DFT results

* Ag2 S6 Te1 V3 in P-62m, hexagonal, -2.4% uniaxial strain along [1-100]: r2SCAN a-axis lattice constant 5.439 Å, unit cell dimension c 8.077 Å, mass density 5.447 g/cm³, average nearest-neighbour interatomic distance 2.390 Å, minimum first-shell distance around Te 2.641 Å, longest Te bond length in the first coordination shell 2.641 Å [lab value: unstrained Ag2 S6 Te1 V3 (P-62m): a = 5.535, c = 8.025 Å (293 K, X-ray diffraction)]
* V2O2Te in I41md, at 15 GPa: PBEsol a-axis lattice constant 5.312 Å, unit cell dimension c 8.610 Å, mass density 7.149 g/cm³, average nearest-neighbour interatomic distance 2.033 Å, minimum first-shell distance around Te 2.576 Å, longest Te bond length in the first coordination shell 2.576 Å
* Hf1 O5 W1 in Pmn21, orthorhombic, -1% biaxial strain in the (100) plane: r2SCAN a-axis lattice constant 3.861 Å, b-axis lattice constant 3.886 Å, unit cell dimension c 13.07 Å, mass density 7.489 g/cm³, average nearest-neighbour interatomic distance 1.884 Å, minimum first-shell distance around Hf 1.954 Å
* ordered In0.75Ga0.25P in P-4m2, tetragonal: PBE a-axis lattice constant 4.128 Å, unit cell dimension c 11.72 Å, mass density 4.472 g/cm³, average nearest-neighbour interatomic distance 2.515 Å, minimum first-shell distance around P 2.437 Å, longest P bond length in the first coordination shell 2.569 Å
* Nd1 O1 Sb1 Zn1 in P4/nmm, tetragonal: LDA a-axis lattice constant 4.052 Å, unit cell dimension c 9.327 Å, mass density 7.535 g/cm³, average nearest-neighbour interatomic distance 2.485 Å, minimum first-shell distance around O 2.297 Å, longest O bond length in the first coordination shell 2.297 Å [lab value: a = 4.158, c = 9.45 Å (powder, 293 K, X-ray diffraction)]
* C6 Fe2 La3 Ru6 in Fmmm, orthorhombic: PBE a-axis lattice constant 5.389 Å, b-axis lattice constant 9.866 Å, unit cell dimension c 16.37 Å
* As1 I1 W1 in P-6m2, hexagonal, at 2 GPa: PBE+D3(BJ) a-axis lattice constant 3.327 Å, unit cell dimension c 12.63 Å, mass density 10.58 g/cm³, average nearest-neighbour interatomic distance 2.665 Å, minimum first-shell distance around I 2.785 Å, longest I bond length in the first coordination shell 2.785 Å
* Cs1 K2 in P63/mmc, hexagonal: LDA (remark: doubtful) a-axis lattice constant 8.511 Å, unit cell dimension c 14.34 Å, average nearest-neighbour interatomic distance 4.487 Å [lab value: a = 9.065, c = 14.755 Å (MgZn2 type (C14))]
* NaCl-type tin monoselenide: PBEsol a-axis lattice constant 5.942 Å, mass density 6.258 g/cm³, average nearest-neighbour interatomic distance 2.971 Å [lab value: a = 6.02 Å (cF8); SnSe (Pnma): density = 6.13 g/cm³]
* In6Ga2Se5S3 in Pm, -2.4% biaxial strain in the (001) plane: PBE+D3(BJ) a-axis lattice constant 6.604 Å, b-axis lattice constant 3.802 Å, unit cell dimension c 16.68 Å, mass density 5.231 g/cm³, average nearest-neighbour interatomic distance 2.499 Å, minimum first-shell distance around In 2.497 Å
* Sr3CaSe4 in Cmmm: PBE a-axis lattice constant 8.796 Å, b-axis lattice constant 12.44 Å, unit cell dimension c 4.398 Å, mass density 4.271 g/cm³, average nearest-neighbour interatomic distance 3.083 Å, minimum first-shell distance around Se 3.055 Å
* As2 Pb1 S4 in Pnma, orthorhombic, -1.5% uniaxial strain along [001]: PBE a-axis lattice constant 9.554 Å, b-axis lattice constant 3.762 Å, unit cell dimension c 18.30 Å, mass density 4.902 g/cm³, average nearest-neighbour interatomic distance 2.424 Å, minimum first-shell distance around As 2.277 Å [lab value: As2 Pb1 S4 (Pnma): a = 7.89, b = 4.19, c = 19.62 Å (diffraction, on the paper's own axes); unstrained As2 Pb1 S4 (sartorite, P21/c): density = 4.98 g/cm³]